DFT results

## KGa3SnP4 (P3m1)
r2SCAN+rVV10 results
K$_{0}$: 61 GPa

## CuCdPt$_{2}$O$_{6}$ (No. 65), temperature: 300
Boltzmann equation in r2SCAN+rVV10 results
remark: without scattering by spins
directionally averaged lattice thermal conductivity κ$_{L}$ at 300 K from the r2SCAN phonon BTE: 34.85 W/m·K
minimum over directions of the lattice thermal conductivity (LTC) at 300 K using r²SCAN with a dispersion correction: 23.39 W/m·K
maximum-to-minimum directional phonon thermal conductivity ratio at 300 K from vdW-corrected r²SCAN: 2.2

## FeBe$_{3}$AlB (No. 160)
a learned potential, on a structure that the potential relaxed and DFT didn't results
MLIP-relaxed volume (no DFT relaxation): 8.21 A^3/atom
E$_{f}$ (MLIP energy and geometry, not DFT-relaxed): -0.230 eV/atom
energy relative to competing phases from a machine-learning potential, on a geometry optimized with the potential but not with DFT: -26 meV atom⁻¹

## AgAlTeS (No. 9)
r2SCAN+rVV10 results
DOS effective mass of electrons m$_{de}$: 0.18 m_0
hole DOS mass: 0.85 m_0
minimum energy separation to the next conduction band for states near the CBM: 0.39 eV
effective electron mass m$_{n}$* in the direction of lowest mass: 0.18 m_0
largest principal value of the conduction-band effective mass tensor: 0.20 m_0
absolute CBM offset between spin channels: 0.00 eV

## BeTa$_{2}$SiO$_{8}$ (No. 119)
HSE results
formation energy: -2.9 eV/atom

## Ni2SiO4 (Fd-3m)
r2SCAN+U results
minimum optical phonon frequency at q = 0: 169 1/cm

## TaPdPt$_{2}$ (No. 11)
r²SCAN results
theoretical density: 18.23 g/cm^3
formation energy ΔE$_{cp}$ relative to the most competing phases: -39 meV atom⁻¹
cohesive energy: 6.58 eV/atom
total DOS at the Fermi energy: 0.30 per eV per atom

## Ba$_{2}$Sr$_{4}$PbFe$_{4}$O$_{10}$Br$_{6}$ (No. 115), carriers: holes
HSE results
remark: without spin-orbit coupling
smallest eigenvalue of the HSE06 hole effective mass tensor: 0.26 m_0
assured hole density-of-states effective mass (HSE06): 0.74 m_0
HSE06 hole complexity factor: 2.6
assured p-type complexity factor at the HSE06 level: 2.6
minimum same-k energy spacing between the topmost valence band and the next near the valence band maximum in HSE06: 1.06 eV

## NiWSe$_{2}$Cl$_{2}$ (No. 156), temperature: 300
r2SCAN+rVV10 results
fractional four-phonon contribution to the inverse lifetime of heat-carrying phonons at 300 K from Boltzmann transport theory at the r2SCAN level: 5.3 %
phonon mean free path at 50% cumulative lattice thermal conductivity at 300 K (BTE, r2SCAN): 75.7 nm

## boron oxyfluoride (BOF) (No. 29), (010) facet
r²SCAN results
surface formation energy: 0.0 J/m2

## HfZrS$_{6}$ (No. 6), temperature: 300
r2SCAN+rVV10 results
max. principal κ$_{L}$ (300 K, BTE, r2SCAN): 20.52 W/m·K
isotopically pure average lattice thermal conductivity at 300 K (r2SCAN, BTE): 10.80 W/m·K
fractional four-phonon contribution to the inverse lifetime of heat-carrying phonons at 300 K from Boltzmann transport theory at the r2SCAN level: 8.7 %
phonon mean free path at 50% cumulative lattice thermal conductivity at 300 K (BTE, r2SCAN): 67.9 nm
a-axis lattice thermal conductivity at 300 K (r2SCAN, phonon BTE): 10.06 W/m·K
phonon thermal conductivity along b at 300 K from r²SCAN Boltzmann transport calculations: 20.52 W/m·K

## Li2BaSiS4 (I-42m)
GGA-PBEsol results
mean atomic volume: 21 A^3/atom

## Si$_{2}$B$_{7}$P$_{7}$ (No. 160)
r²SCAN results
theoretical density: 2.87 g/cm^3
formation energy ΔE$_{cp}$ relative to the most competing phases: 122 meV atom⁻¹
cohesive energy: 5.08 eV/atom

## Mg$_{3}$Ga$_{9}$O$_{16}$ (No. 115)
r²SCAN results
shear modulus: 79 GPa
tensile modulus: 208 GPa

## CuRhO$_{2}$ (No. 166), temperature: 300
Boltzmann equation in PET-MAD, on a structure that the potential relaxed and DFT didn't results
average κ$_{L}$ at 300 K (MLIP, BTE): 45.91 W/m·K
lattice thermal conductivity along the most conductive direction at 300 K from the Boltzmann transport equation with a machine-learned potential: 47.41 W/m·K
Boltzmann-transport lattice thermal conductivity κ$_{l}$ along the poorest-conducting direction at 300 K from a machine-learned force field: 45.16 W/m·K
max-to-min anisotropy ratio of the phonon thermal conductivity at 300 K from BTE calculations with a machine-learned force field: 1.05
orientation-averaged phonon thermal conductivity at 300 K excluding phonon-isotope scattering (BTE with MLIP force constants): 46.83 W/m·K
average phonon broadening relative to mode frequency at 300 K from the BTE with a machine-learning force field: 3.00 %

## CrS (Cccm)
r²SCAN results
mean atomic volume: 20 A^3/atom
measured: CrS (P63/mmc): volume = 14.81 Å³/atom (diffraction)